Cd3CaF4Cl4 (space group Pm, No. 6); rVV10; average volume per atom: 19.6 A^3/atom
PtAg3 (space group Pm-3m), +1% biaxial strain in the (111) plane; mBEEF; average volume per atom: 16.7 A^3/atom
CuKCl2 (space group I-42d, No. 122); GGA-PBEsol; average volume per atom: 23.3 A^3/atom
ordered Ge0.125Si0.875 (space group Cm, No. 8), (001) plane strained biaxially by -2.4%; GGA-PBEsol; average volume per atom: 19.8 A^3/atom
TaLiNa2SSe3 (space group Cm, No. 8); r²SCAN; average volume per atom: 38.8 A^3/atom
InGaS3 (space group Cmc21); r2SCAN+D3(BJ)+SOC; average volume per atom: 22.3 A^3/atom
Al2NiMg (space group Cmcm, No. 63); PET-OMAD-S (machine-learned potential); average volume per atom: 15.5 A^3/atom
RbFrSe3S (space group Cm, No. 8); r²SCAN (remark: doubtful: it relaxed to a cell whose proportions differ from the given one's by over 8%); average volume per atom: 34.9 A^3/atom
BiAlNaH (space group P63mc, No. 186); GGA-PBEsol; average volume per atom: 23.2 A^3/atom
L21 Co2MnSb; PET-OMat-S (machine-learned potential); average volume per atom: 13.5 A^3/atom
Al2In3NAs4 (space group R3m, No. 160); PET-MAD-S 1.6 (machine-learned potential); average volume per atom: 23.4 A^3/atom
ordered Sn0.25Ge0.75 (space group Imm2, No. 44); GGA-PBEsol; average volume per atom: 25.6 A^3/atom
LuInO3 (space group Imma); GGA-PBEsol; average volume per atom: 13.1 A^3/atom
RaAsH (space group R3m, No. 160); TM; average volume per atom: 27.8 A^3/atom
MgTiIrAl (space group F-43m), +1.6% biaxial strain in the (001) plane; MACE-MPA-0 (machine-learned potential); average volume per atom: 15.5 A^3/atom
lithium niobite (space group P63/mmc, No. 194), (10-10) plane strained biaxially by -1%; SOGGA; average volume per atom: 9.2 A^3/atom; vs lab value: unstrained LiNbO2 (P63/mmc): volume = 9.66 Å³/atom (diffraction)
Sn2F3I (space group Cmcm, No. 63); r2SCAN+SOC; average volume per atom: 23.1 A^3/atom; vs lab value: volume = 22.97 Å³/atom (diffraction)
SrLuCuSe2S (space group Cmc21); GGA-PBEsol; average volume per atom: 22.2 A^3/atom
Pd5In (space group Cmmm); r²SCAN; average volume per atom: 15.6 A^3/atom
In2ScYN4 (space group I4/mmm, No. 139), pressurized to 16 GPa; GGA-PBEsol; average volume per atom: 11.8 A^3/atom
SnPbSSe (space group P2/m, No. 10), -0.5% uniaxial deformation along [100]; GGA-PBEsol; average volume per atom: 25.9 A^3/atom
BeMgC4 (space group Cmmm, No. 65); SCAN; average volume per atom: 11.2 A^3/atom
L12 PtCo3; r2SCAN+rVV10; average volume per atom: 12.1 A^3/atom
HgZnS2 (space group Pmn21); r²SCAN; average volume per atom: 22.5 A^3/atom